[LDA] cobalt aluminate spinel, under uniaxial strain of -3.6% in the [110] direction, other dimensions fixed: net magnetic moment = 0.00 μB/atom
[PBE] manganese orthotellurate (space group R-3, #148) (remark: not the ground state): net magnetic moment = 1.50 μB/atom
[PBE] Be3MnAu3Li intermetallic (space group R3, #146): net magnetic moment = 0.00 μB/atom
[LDA] CoNi2 intermetallic (space group P-3m1, #164), shear strain of +2.25% between the [1-100] and [0001] directions: net magnetic moment = 1.02 μB/atom
[PBE] VMn2Al4 intermetallic (space group Cmmm, #65): net magnetic moment = 0.36 μB/atom
[PBE] lead cobalt zirconium oxide (PbCo2ZrO6) (space group P4/mmm, #123), same cell size and shape as BaCo2ZrO6 (remark: doubtful): net magnetic moment = 0.04 μB/atom
[r2SCAN] scandium bismuth titanium oxide (ScBiTi2O6) (space group R3, #146): net magnetic moment = 0.20 μB/atom
[PBE] PrYAl4 intermetallic (space group F-43m, #216), under biaxial strain of +2% in the (001) plane, other dimensions fixed: net magnetic moment = 0.44 μB/atom
[r2SCAN] scandium chromium oxide (Sc2Cr4O9) (space group Pbam, #55): net magnetic moment = 0.00 μB/atom
[WC] hafnium vanadium telluride (HfVTe4) (space group P2/m, #10): net magnetic moment = 0.23 μB/atom
[LAK] Mn2FePd3 (space group Cmmm): net magnetic moment = 1.92 μB/atom
[PBE] C1b MnPtSn, 6 GPa: net magnetic moment = 1.16 μB/atom; vs experimental value: MnPtSn (C1b, F-43m) at ambient pressure: saturation moment per atom 1.14 μB
[r2SCAN] strontium zirconium manganese oxide (Sr3ZrMn2O9) (space group P63/mmc, #194): net magnetic moment = 0.00 μB/atom
[PBE+U] CaNiSi2O6 clinopyroxene, +2% [001] uniaxial strain: net magnetic moment = 0.20 μB/atom
[WC] MnFe2Ni3 (space group P4/mmm): net magnetic moment = 1.46 μB/atom
[PBEsol] strontium ruthenium tin oxide (Sr2RuSnO6) (space group I4/m, #87), -0.8% isotropic strain within the (001) plane: net magnetic moment = 0.20 μB/atom
[PBE] scandium cobalt silicide (ScCo4Si) (space group P-6m2, #187), +1.2% isotropic strain within the (0001) plane: net magnetic moment = 0.69 μB/atom
[PBEsol] Co5Ni3SiGe3 (space group P3m1, #156), 8 GPa: net magnetic moment = 0.09 μB/atom
[PBEsol] PdCoGaAl intermetallic (space group P4mm, #99), 8 GPa: net magnetic moment = 0.11 μB/atom
[TPSS] RuCoCdAl intermetallic (space group P4mm, #99): net magnetic moment = 0.32 μB/atom
[PBE+U] KFeAsO4 (space group P212121, #19): net magnetic moment = 0.00 μB/atom
[mBJ] zinc nickel oxide (ZnNi3O4) (space group R-3m, #166), +1% isotropic strain within the (0001) plane: net magnetic moment = 0.00 μB/atom
[PBE] FeCoPtNi intermetallic (space group Pmmm, #47), 3 GPa: net magnetic moment = 1.37 μB/atom; vs experimental value: Fe0.25Co0.25Ni0.25Pt0.25 (alloy, Fm-3m) at ambient pressure: saturation moment per atom 1.456 μB (50 K, isothermal magnetization curve)
[r2SCAN] silver manganese fluoride (AgMnF3) (space group R-3, #148): net magnetic moment = 0.00 μB/atom